Crystal; Symmetry; System; Theory; Remark; Result; measured
trigonal MgCd5S5Se; P31m; (10-10) slab, 6.2 Å thick; r²SCAN+D3(BJ)-ATM; doubtful: it includes the strain energy of another functional's geometry; surface formation energy 0.5 J/m^2; -
tetragonal InSc2YN4; P4mm; neutral nitrogen vacancy (V_N) (next to 1 In, 1 Sc and 4 Y), 32-atom host supercell, chemical potentials taken from the elemental phases; PBE; -; E_f 2.8 eV; -
Ta2AsP; Imm2; -; PBE; -; B0 190 GPa; -
WPCl; -; neutral P-on-Cl antisite in a sheet, 36-atom cell, from the pure elements; LDA; doubtful: it includes the strain energy of another functional's geometry; E_f 1.7 eV; -
zinc-blende cadmium monosulfide; F-43m; (1 1 0) slab, 10.5 Å thick; HSE06@PBE; -; valence band maximum below the vacuum level 6.6 eV; CdS (phase not stated): ionisation energy = 6.7 eV (single crystal, (110) face, 1x1 surface)
monoclinic Ge2Sb2Se2S3; Cm; -; LDA; -; "density 5.178 g cm⁻³; average nearest-neighbor distance 2.567 Å; unit cell dimension a 12.21 Å; b-axis lattice constant 5.470 Å; lattice parameter c 8.611 Å; β (conventional cell) 134.2 degrees"; -
hexagonal InTe (indium(II) telluride); P63/mmc; two-dimensional (2D) nanosheet, 3-layer; PBE+D2; -; valence band maximum below the vacuum level 4.9 eV; -
FeB-type hafnium monosilicide; -; (1 0 0) slab, 17.0 Å thick; MACE-MPA-0 (machine-learned potential); -; surface formation energy 2.3 J/m^2; -
rhombohedral PbBr2 (plumbous bromide); R-3m; two-dimensional (2D) nanosheet, 2-layer; LDA; -; calculated Eg^dir 2.588 eV; bulk PbBr2 (Pnma): band gap = 4.1 eV (8 K, two-photon excitation spectroscopy)
Pb2SO; -; sheet; HSE06@PBE; -; calculated electronic band gap 2.2 eV; -
half-Heusler BiMgLi; -; -; AM05; -; "calculated widest DOS gap near the Fermi level EF 0.437 eV; calculated energy gap between occupied and unoccupied states 0.437 eV"; band gap = 0.4 eV (antifluorite type)
tetragonal Ga3Al2P5; I-4m2; (1 0 0) slab, 5.8 Å thick; PBE; -; "average nearest-neighbor distance 2.361 Å; height difference between the highest and lowest nuclei in the film 4.320 Å; smallest interatomic separation 2.332 Å"; -
phenacite-type trigermanium tetranitride; -; (0001) slab, 7.7 Å thick; HSE06@PBE; -; calculated electronic band gap 2.1 eV; -
monoclinic Ta4As3P; C2; silicon replacing arsenic (Si_As) (site 2 of 2), 1-in-12 replacement; PBE; doubtful; ΔE_sub 0.7 eV; -
Nb2S2SeTe; P3m1; neutral Se vacancy, 24-atom cell; PBE+rVV10L; doubtful; N(E) within ~0.4 eV of EF 0.636 states/eV per atom; -
rhombohedral MgGaInO4; R3m; (11-20) slab, 8.4 Å thick; r2SCAN; -; electron affinity χ 3.9 eV; -
hexagonal Au3Ag2Eu; P6/mmm; -; PBE; -; highest spin magnetic moment among all atomic sites 6.772 Bohr magnetons; -
NaBiS2; R-3m; -; HSE06@PBE; -; calculated Eg^dir 2.252 eV; NaBiS2 (alloy, Fm-3m): band gap = 1.4 eV (nanostructure, optical absorption)
Bi2Sb2Se3Te3; Cm; sheet, 1 layer; MACE-MPA-0+D3(BJ) (machine-learned potential); -; E_f -0.2 eV atom⁻¹; -
tetragonal tungstia; P4/ncc; niobium replacing tungsten (Nb_W), 1-in-8 replacement; PBEsol; -; "unit cell dimension a 5.381 Å; lattice parameter c 7.760 Å; mean distance between the dopant and its 5 nearest neighbours 1.931 Å; atomic volume change ΔΩ/Ω0 3.335 %"; -
orthorhombic CrGeTe2; Pnnm; -; PET-OMat-S (machine-learned potential); -; B0 47 GPa; -
LaSi2TaO8; I-4m2; (100) surface, 3.4 Å film; MACE-MPA-0 (machine-learned potential); -; surface formation energy 0.8 J/m^2; -
triclinic Ga5InP6; P1; nitrogen replacing phosphorus (N_P) (site 5 of 6), 1-in-12 replacement; PBE; -; calculated energy gap between occupied and unoccupied states 0.050 eV; -
orthorhombic Ni2CoSi6; Immm; (0 0 1) slab, 11.3 Å thick; LDA; -; work function φ 5.0 eV; -
tetragonal CdMgTe2; P4/mmm; vanadium replacing cadmium, 1-in-8 replacement; LDA; -; "N(E) within ~0.4 eV of EF 0.236 states/eV per atom; spin polarization around the Fermi energy 42.51 %; M_tot per cell 2.118 Bohr magnetons; highest spin magnetic moment among all atomic sites 1.980 Bohr magnetons"; -
rhombohedral KBrF6 (potassium hexafluorobromate(V)); R-3; -; LDA; -; calculated Eg^dir 3.898 eV; -
cubic Ga3Lu; Pm-3m; (1 1 1) slab, 4.8 Å thick; PBEsol; -; work function φ 3.6 eV; -
BaGe3; R-3m; -; PBE; doubtful; N(E) within ~0.4 eV of EF 0.434 states/eV per atom; -
BiSbSeTe2; -; two-dimensional (2D) nanosheet; PW91; -; calculated electronic band gap 0.9 eV; -
rhombohedral HgCd4S5; R3m; (11-20) slab, 6.2 Å thick; r2SCAN; -; valence band maximum below the vacuum level 6.0 eV; -
Zr2SSe2Te; -; two-dimensional (2D) nanosheet; r2SCAN; -; electron affinity χ 5.0 eV; -
Ge (germanium); -; (1 1 1) slab, H-capped slab of thickness 19.7 Å; PBEsol; -; electron affinity χ 4.1 eV; -